Calculated properties

[DFT (r2SCAN)] LiCaF3 (space group Cmcm): average volume per atom = 10.9 Å³ per atom
[DFT (r2SCAN)] Ta2NbB6 (space group P6/mmm): shear modulus G = 209 GPa, Young's modulus (Y) = 512 GPa
[DFT (r2SCAN)] BaLa2Sb4 (space group R-3m): density ρ = 5.85 g/cm3, ΔE vs. competing phases = 186 meV atom⁻¹, atomisation energy per atom = 3.94 eV per atom, Fermi-level density of states = 0.23 per eV per atom
[DFT-PBE] Rb2HfS3 (space group Cmc21): average volume per atom = 38.3 Å³ per atom
[the learned potential PET-MAD, at its own relaxed structure and not DFT's] KCd4As3 (space group Amm2): MLIP-relaxed volume = 27.36 Å³ per atom, MLIP formation energy (MLIP-relaxed structures) = -0.324 eV per atom, formation energy with respect to competing phases, with relaxations and energies from the same ML interatomic potential = 29 meV atom⁻¹; vs observed: KCd4As3 (R-3m): volume = 25.91 Å³/atom (200 K, diffraction)
[DFT-PBE] BaPtH6 (space group R-3m): formation enthalpy = -0.39 eV per atom
[r²SCAN+U] LiVPO4 (space group Cmcm): formation enthalpy = -2.55 eV per atom
[r²SCAN+rVV10] (NH4)2(Br2)Br2 (space group Cmce): net magnetization = 0.00 μB/atom
[DFT (r2SCAN)] Mg4Pd3Bi (space group R-3m): formation enthalpy = -0.56 eV per atom
[G0W0 from r²SCAN] elpasolite K2NaAlF6, start: r²SCAN: smallest direct quasiparticle gap from G0W0 on top of r2SCAN = 12.35 eV, difference between the direct and fundamental band gaps (G0W0 from r2SCAN) = 0.00 eV
[DFT (r2SCAN)] Hf4Re3Co (space group Im-3m): maximum local magnetic moment = 1.29 Bohr magnetons, net magnetization = 0.00 T, abs(P(E_F)) = 0.0 %, energy of the lowest non-ferromagnetic order relative to the ferromagnetic state = -28 meV per magnetic atom
[DFT (r2SCAN)] TaFe2Co (space group F-43m): formation enthalpy = -0.09 eV per atom
[r²SCAN+D4] IO3 (space group P-1): average volume per atom = 13.6 Å³ per atom
[r²SCAN+U+rVV10] Ca2MoCl6 (space group Pmma): maximum local magnetic moment = 2.58 Bohr magnetons, net magnetization = 0.00 T, energy of the lowest non-ferromagnetic order relative to the ferromagnetic state = -267.7 meV per magnetic atom
[DFT-PBE] Na3U2Sb4 (space group P6_3/mcm): density ρ = 7.16 g/cm3, ΔE vs. competing phases = 228 meV atom⁻¹, atomisation energy per atom = 3.07 eV per atom, Fermi-level density of states = 1.30 per eV per atom
[r²SCAN+rVV10] Gd(OH)3 (space group R3c): net magnetization = 0.00 μB/atom; vs observed: Gd(OH)3 (P63/m): saturation moment per atom = 0.9986 μB (powder, in a saturating field, 2 K, SQUID magnetisation)